Relaxed structures from a DFT study of Sr on La's site in LaAlO3 (R-3c)

They can include metastable forms and reference structures, such as a clean host or a free molecule. Learned potentials proposed many of the starting structures, and made any amorphous part.

A periodic cell (Al16La15O48Sr, charge -1), relaxed in HSE06:
80
Lattice="-5.3688 3.0997 8.7405 -5.3688 -3.0997 -8.7405 0 -6.1993 8.7405" pbc="T T T"
Al -5.368 -3.102 -8.734
Sr -5.368 -3.102 -5.466
Al -8.042 -1.553 -4.377
O -5.187 -4.668 -3.256
O -6.816 -2.463 -3.248
O -4.091 -2.154 -3.24
Al -5.368 -3.102 -2.197
La -5.37 -6.199 -1.097
O -6.626 -4.042 -1.101
O -3.938 -3.724 -1.091
O -5.554 -1.56 -1.082
La -2.681 -1.553 -1.096
La -8.051 -1.549 -1.095
O -5.188 -7.72 1.048
O -6.803 -5.575 1.084
O -4.116 -5.255 1.102
O -7.861 -3.094 1.083
La -5.369 -3.103 1.09
O -2.499 -3.1 1.074
O -9.461 -0.936 1.058
O -4.118 -0.935 1.093
O -6.791 -0.609 1.092
O -1.448 -0.628 1.063
Al -5.373 -6.212 2.187
Al -2.673 -1.551 2.186
Al -8.059 -1.543 2.186
O -6.654 -7.089 3.266
O -3.928 -6.809 3.273
La -8.046 -4.662 3.274
O -5.553 -4.654 3.283
La -2.677 -4.64 3.276
O -9.3 -2.507 3.266
O -3.945 -2.495 3.263
O -6.617 -2.179 3.271
O -1.283 -2.227 3.273
O -8.178 -0.011 3.284
La -5.38 -0.001 3.274
O -2.885 -0.01 3.284
Al -5.368 -3.102 4.369
Al -0.004 -3.091 4.363
Al -8.059 1.539 4.363
La -5.369 -6.228 5.443
O -2.491 -6.193 5.447
La -8.076 -1.541 5.442
La -2.662 -1.542 5.441
O -7.867 -6.188 5.457
O -9.486 -4.035 5.457
O -4.122 -4.041 5.461
O -6.804 -3.698 5.469
O -1.433 -3.714 5.475
O -5.168 -1.544 5.45
O -6.793 0.618 5.467
O -4.115 0.943 5.466
Al -2.687 -4.654 6.553
Al -8.053 -4.647 6.554
Al -5.365 -0.004 6.553
O -9.308 -5.592 7.631
O -3.935 -5.6 7.636
O -6.616 -5.265 7.644
O -1.253 -5.274 7.639
La -5.368 -3.102 7.645
O -6.619 -0.951 7.636
O -3.934 -0.62 7.644
O -5.553 1.538 7.65
O -8.247 -3.11 7.655
O -2.879 -3.111 7.655
Al -5.364 -6.2 8.736
Al -8.053 -1.556 8.737
Al -2.688 -1.55 8.737
La -8.075 -4.667 9.847
La -2.663 -4.665 9.849
O -5.167 -4.642 9.82
O -6.805 -2.492 9.831
O -4.121 -2.149 9.839
La -5.369 0.022 9.848
Al -5.368 -3.102 10.921
O -6.619 -4.039 12.008
O -3.944 -3.722 12.017
O -5.553 -1.566 12.028
La -5.369 -3.103 14.199

A periodic cell (Al16La15O48Sr, net moment 1 μB), relaxed in HSE06:
80
Lattice="-5.3688 3.0997 8.7405 -5.3688 -3.0997 -8.7405 0 -6.1993 8.7405" pbc="T T T"
Sr -5.346 -3.148 -5.448
O -5.2 -4.674 -3.254
O -4.1 -2.158 -3.256
O -6.835 -2.47 -3.234
Al -5.372 -3.104 -2.2
La -5.37 -6.181 -1.114
O -6.62 -4.038 -1.084
O -3.932 -3.735 -1.11
La -8.044 -1.576 -1.073
O -5.538 -1.566 -1.077
La -2.679 -1.569 -1.092
Al -0.018 -0.029 0.008
O -5.241 -7.739 1.104
O -6.813 -5.577 1.11
O -4.128 -5.259 1.081
O -7.878 -3.088 1.074
La -5.364 -3.086 1.085
O -2.523 -3.095 1.064
O -9.464 -0.924 1.059
O -4.124 -0.911 1.107
O -6.798 -0.612 1.08
O -1.457 -0.64 1.056
Al -5.344 -6.159 2.178
Al -2.675 -1.552 2.185
Al -8.062 -1.539 2.181
O -6.63 -7.079 3.302
O -3.914 -6.805 3.253
O -5.554 -4.669 3.299
La -8.07 -4.622 3.253
La -2.663 -4.627 3.273
O -9.308 -2.487 3.267
O -3.95 -2.494 3.262
O -1.287 -2.251 3.266
O -6.621 -2.195 3.255
O -8.158 -0.008 3.282
La -5.386 -0.011 3.274
O -2.861 -0.015 3.288
Al -5.371 -3.101 4.368
Al -0.002 -3.096 4.365
Al -8.058 1.541 4.361
Al -2.712 1.497 4.377
O -7.856 -6.197 5.402
O -2.514 -6.189 5.447
La -2.67 -1.561 5.447
La -8.069 -1.532 5.446
O -5.182 -1.533 5.437
La -5.318 -6.216 5.482
O -9.475 -4.033 5.462
O -4.118 -4.023 5.475
O -6.802 -3.692 5.466
O -1.423 -3.727 5.476
O -6.803 0.632 5.48
O -4.131 0.953 5.463
Al -2.679 -4.651 6.557
Al -8.036 -4.612 6.552
Al -5.366 -0.001 6.552
O -9.297 -5.572 7.637
O -3.929 -5.596 7.644
O -6.613 -5.286 7.61
O -1.239 -5.279 7.635
La -5.365 -3.09 7.64
O -6.614 -0.946 7.643
O -3.929 -0.634 7.627
O -8.229 -3.11 7.665
O -2.86 -3.118 7.665
O -5.539 1.536 7.652
Al -5.369 -6.199 8.734
Al -8.055 -1.554 8.735
Al -2.686 -1.555 8.739
La -2.698 -4.672 9.813
O -5.204 -4.632 9.801
O -4.129 -2.15 9.827
La -5.382 0.019 9.841
La -8.048 -4.663 9.863
O -6.815 -2.474 9.852
Al -5.363 -3.102 10.92
O -6.605 -4.035 12.021
O -3.916 -3.74 11.985
O -5.525 -1.574 12.037
La -5.395 -3.098 14.191

A periodic cell (Al16La15O48Sr, charge +1), relaxed in DD-RSH-CAM with forces of up to 0.14 eV/Å left:
80
Lattice="-5.3688 3.0997 8.7405 -5.3688 -3.0997 -8.7405 0 -6.1993 8.7405" pbc="T T T"
Sr -5.309 -3.083 -5.435
Al -5.367 -6.186 -4.38
O -5.231 -4.657 -3.285
O -6.727 -2.379 -3.339
O -4.01 -2.236 -3.201
Al -5.398 -3.107 -2.232
O -6.772 -3.952 -1.217
La -5.381 -6.133 -1.117
La -7.988 -1.554 -1.102
O -5.507 -1.568 -1.088
La -2.88 -1.581 -1.146
O -4.071 -3.818 -1.041
O -5.136 -7.644 1.046
O -6.683 -5.472 0.972
O -2.511 -3.086 1.033
O -3.972 -0.847 1.005
O -1.199 -0.798 0.976
O -9.265 -0.72 0.992
O -7.902 -3.074 1.055
La -5.399 -3.132 1.091
O -3.994 -5.273 1.209
O -6.622 -0.696 1.206
Al -5.352 -6.192 2.18
Al -2.753 -1.647 2.195
Al -8.042 -1.532 2.182
O -6.748 -7.039 3.133
O -4.076 -2.472 3.143
O -9.408 -2.431 3.172
La -5.369 -0.016 3.236
O -2.806 -0.043 3.215
O -5.555 -4.684 3.3
La -2.705 -4.671 3.284
La -8.023 -4.649 3.286
O -6.735 -2.302 3.346
O -1.389 -2.311 3.307
O -4 -6.87 3.355
O -8.07 -0.03 3.362
Al -8.02 -7.748 4.339
Al -5.367 -3.131 4.355
Al -8.039 1.547 4.385
O -7.855 -6.158 5.392
La -5.368 -6.203 5.404
O -4.001 -3.985 5.351
O -9.357 -3.926 5.372
La -8.091 -1.583 5.422
O -5.139 -1.567 5.363
La -2.611 -1.569 5.402
O -2.499 -6.188 5.464
O -1.321 -3.766 5.541
O -6.637 0.784 5.538
O -6.683 -3.761 5.581
O -4.046 0.911 5.619
Al -5.359 -0.184 6.442
Al -8.057 -4.662 6.544
Al -2.678 -4.638 6.552
O -9.45 -5.643 7.431
O -4.057 -5.513 7.546
O -6.732 -0.944 7.481
La -5.4 -3.149 7.634
O -2.919 -3.051 7.618
O -6.752 -5.374 7.736
O -8.265 -3.169 7.71
O -1.336 -5.227 7.774
O -4.139 -0.581 7.765
O -6.023 1.695 8.494
Al -5.364 -6.198 8.74
Al -8.052 -1.555 8.73
Al -2.703 -1.524 8.718
Al -10.59 -5.967 8.761
O -5.197 -4.637 9.808
La -2.694 -4.58 9.815
O -6.664 -2.392 9.762
La -7.996 -4.64 9.882
O -3.976 -2.252 9.934
La -5.34 -0.113 9.939
Al -5.352 -3.124 10.924
O -6.698 -3.984 11.943
O -5.507 -1.593 12.049
O -4.044 -3.842 12.085
La -5.372 -3.069 14.104

A periodic cell (Al16La15O48Sr, charge -1), relaxed in DD-RSH-CAM:
80
Lattice="-5.3688 3.0997 8.7405 -5.3688 -3.0997 -8.7405 0 -6.1993 8.7405" pbc="T T T"
Al -5.368 -3.102 -8.734
Sr -5.367 -3.1 -5.466
Al -8.041 -1.553 -4.377
O -5.197 -4.669 -3.255
O -6.812 -2.456 -3.247
O -4.086 -2.163 -3.24
Al -5.368 -3.102 -2.197
La -5.369 -6.199 -1.096
O -6.63 -4.035 -1.1
O -3.941 -3.731 -1.091
O -5.545 -1.559 -1.083
La -2.68 -1.552 -1.096
La -8.05 -1.55 -1.095
O -5.197 -7.721 1.048
O -6.8 -5.568 1.084
O -4.112 -5.263 1.101
O -7.871 -3.094 1.083
La -5.371 -3.104 1.09
O -2.508 -3.1 1.075
O -9.456 -0.93 1.057
O -4.114 -0.928 1.093
O -6.788 -0.616 1.091
O -1.443 -0.638 1.061
Al -5.373 -6.212 2.186
Al -2.672 -1.551 2.186
Al -8.059 -1.543 2.186
O -6.658 -7.08 3.267
O -3.931 -6.814 3.274
La -8.045 -4.661 3.274
O -5.544 -4.654 3.282
La -2.676 -4.641 3.275
O -9.304 -2.499 3.266
O -3.948 -2.488 3.264
O -6.621 -2.185 3.271
O -1.287 -2.233 3.274
O -8.168 -0.01 3.283
La -5.379 -0.001 3.275
O -2.877 -0.009 3.283
Al -5.368 -3.102 4.369
Al -0.004 -3.091 4.363
Al -8.059 1.538 4.363
La -5.369 -6.23 5.442
O -2.5 -6.194 5.448
La -8.076 -1.541 5.442
La -2.664 -1.54 5.442
O -7.876 -6.188 5.458
O -9.482 -4.029 5.457
O -4.118 -4.034 5.461
O -6.8 -3.707 5.468
O -1.43 -3.722 5.474
O -5.177 -1.545 5.451
O -6.789 0.624 5.467
O -4.112 0.935 5.465
Al -2.687 -4.655 6.553
Al -8.053 -4.647 6.554
Al -5.364 -0.005 6.552
O -9.311 -5.584 7.632
O -3.939 -5.592 7.637
O -6.62 -5.272 7.644
O -1.257 -5.28 7.639
La -5.368 -3.099 7.645
O -6.623 -0.942 7.637
O -3.938 -0.626 7.644
O -5.544 1.539 7.649
O -8.238 -3.109 7.654
O -2.871 -3.111 7.654
Al -5.364 -6.199 8.736
Al -8.053 -1.556 8.737
Al -2.688 -1.55 8.737
La -8.077 -4.667 9.848
La -2.662 -4.667 9.85
O -5.176 -4.643 9.821
O -6.802 -2.485 9.831
O -4.117 -2.158 9.838
La -5.369 0.021 9.848
Al -5.368 -3.102 10.922
O -6.622 -4.032 12.009
O -3.947 -3.728 12.017
O -5.545 -1.565 12.027
La -5.37 -3.104 14.199

A periodic cell (Al16La15O48Sr, net moment 1 μB), relaxed in DD-RSH-CAM:
80
Lattice="-5.3688 3.0997 8.7405 -5.3688 -3.0997 -8.7405 0 -6.1993 8.7405" pbc="T T T"
Sr -5.325 -3.177 -5.448
O -5.213 -4.676 -3.254
O -4.101 -2.167 -3.261
O -6.838 -2.47 -3.232
Al -5.374 -3.106 -2.201
La -5.364 -6.187 -1.113
O -6.619 -4.037 -1.081
O -3.934 -3.741 -1.113
La -8.052 -1.561 -1.074
O -5.529 -1.566 -1.074
La -2.672 -1.572 -1.088
Al -5.373 0 -0.003
Al -0.011 -0.014 0.015
O -5.258 -7.73 1.119
O -6.812 -5.568 1.119
O -4.12 -5.258 1.075
O -7.891 -3.084 1.074
La -5.368 -3.084 1.079
O -2.532 -3.095 1.066
O -9.462 -0.91 1.069
O -4.127 -0.903 1.116
O -6.793 -0.622 1.08
O -1.452 -0.647 1.057
Al -5.318 -6.153 2.15
Al -8.059 -1.537 2.18
Al -2.674 -1.55 2.185
O -3.913 -6.805 3.248
O -6.624 -2.207 3.248
O -6.622 -7.092 3.302
O -5.562 -4.694 3.305
La -8.088 -4.6 3.259
La -2.654 -4.626 3.269
O -9.316 -2.471 3.271
O -3.955 -2.492 3.262
O -1.291 -2.255 3.268
O -8.145 -0.007 3.28
La -5.393 -0.009 3.275
O -2.843 -0.002 3.288
Al -5.375 -3.104 4.369
Al -0.006 -3.096 4.368
Al -8.059 1.542 4.36
Al -2.737 1.492 4.403
O -7.829 -6.193 5.357
O -2.521 -6.187 5.449
O -5.193 -1.53 5.435
La -5.311 -6.215 5.501
O -9.474 -4.028 5.461
O -4.114 -4.017 5.473
O -6.799 -3.694 5.469
O -1.423 -3.737 5.471
La -2.672 -1.56 5.452
La -8.068 -1.532 5.453
O -6.802 0.639 5.484
O -4.135 0.947 5.466
Al -8.038 -4.629 6.545
Al -2.677 -4.65 6.554
Al -5.368 -0.001 6.553
O -9.3 -5.575 7.63
O -3.931 -5.587 7.647
O -6.614 -5.296 7.607
O -1.244 -5.282 7.636
La -5.37 -3.085 7.642
O -6.619 -0.936 7.645
O -3.93 -0.637 7.624
O -8.218 -3.113 7.664
O -2.851 -3.117 7.663
O -5.529 1.537 7.657
Al -8.054 -1.552 8.734
Al -2.686 -1.552 8.74
La -2.705 -4.676 9.795
O -5.216 -4.633 9.8
O -4.124 -2.158 9.827
La -5.384 0.021 9.833
La -8.065 -4.666 9.853
O -6.814 -2.467 9.853
Al -5.363 -3.103 10.92
O -6.606 -4.027 12.024
O -3.912 -3.749 11.982
O -5.513 -1.573 12.038
La -5.395 -3.098 14.203
